DFT results

| Formula | Space group | System | Functional | Remark | Result | observed |
|---|---|---|---|---|---|---|
| NbOBrI | C2 | - | PBE+D3(BJ) | - | E_form -1.62 eV atom⁻¹ | - |
| wurtzite InN | P63mc | (11-20) surface, thickness t = 10.7 Å | r2SCAN0 | - | VBM depth below vacuum 6.31 eV | - |
| tetragonal TiH2 | - | - | PET-MAD-S 1.6 (machine-learned potential) | doubtful: it relaxed to a cell whose proportions differ from the given one's by over 8% | mean atomic volume 7.2 Å³/atom | volume 7.25 Å³/atom (diffraction) |
| In4GaAlN6 | P3m1 | - | PET-OMat-S (machine-learned potential) | - | Voigt–Reuss–Hill shear modulus 66.08 GPa; polycrystalline Young's modulus (Hill) 170.1 GPa; elastic constant C11 221.1 GPa; elastic constant C12 89.20 GPa; elastic constant C13 78.95 GPa; elastic constant C33 265.0 GPa | - |
| BiIn3O6 | R3 | Ce substituting for In (site 1 of 3), 1 in 9 | GGA-PBEsol | - | energy of substitution -3.70 eV | - |
| NbVO5 | Cm | (010) surface, 7.5 Å film | GGA-PBE | - | γ_surf 0.37 J/m2 | - |
| Ga2PSb | R3m | point defect S_P (site 1 of 2), 25% S-doped | GGA-PBE | - | length of lattice vector a 4.208 Å; lattice parameter c 40.32 Å; average distance from the impurity site to the 4 nearest atoms 2.475 Å; ΔV/V (per-atom volumes) 1.852 % | - |
| CoNiB2 | Amm2 | - | SevenNet-l3i5 (machine-learned potential) | without LO-TO splitting | top zone-centre optical mode 691 cm^-1 | - |
| InSe | Pnnm | (001) surface, 4.1 Å film | PBEsol+D3(BJ) | - | VBM depth below vacuum 5.38 eV | - |
| Cd2Mn3Te5 | Cm | point defect Sb_Te (site 4 of 5), sublattice concentration 1/15 | PET-OMat-S (machine-learned potential) | not the ground state | energy of substitution 1.20 eV | - |
| orthorhombic CsPbBr3 | Pnma | (010) surface, 4.5 Å film | GGA-PBE | doubtful: it includes the strain energy of another functional's geometry | γ_surf 0.11 J/m2 | - |
| MgZnO2 | R-3m | (11-20) surface, 6.1 Å film | HSE | - | theoretical electronic band gap 2.51 eV | Mg0.5Zn0.5O (alloy): band gap 4.5 eV (film, metastable solid solution) |
| TlYS2 | R-3m | point defect Y_Tl^{×}, supercell of 28 atoms | LDA | - | theoretical largest E_g near the Fermi energy 1.371 eV; theoretical E_LUMO − E_HOMO 0.000 eV | - |
| YSc2In2N5 | Imm2 | - | GGA-PBE | - | length of lattice vector a 3.316 Å; unit cell dimension b 4.702 Å; lattice parameter c 16.41 Å; calculated density 6.212 g/cm3; average nearest-neighbor distance 2.295 Å; shortest nearest-neighbor distance 2.231 Å | - |
| NbV3O8 | Cmmm | point defect Va_O^{×} (site 2 of 3), supercell of 24 atoms | GGA-PBEsol | - | electronic DOS in a window of about ±0.4 eV centered on the Fermi energy 0.485 states/eV per atom; spin polarisation of the electronic states near the Fermi level 57.11 %; net spin magnetic moment per cell 8.771 μ_B; maximum local spin moment 1.161 μ_B | - |
| chalcopyrite-type ZnGeP2 | - | (110) surface, thickness t = 3.9 Å | SevenNet-0 (machine-learned potential) | - | γ_surf 0.49 J/m2 | - |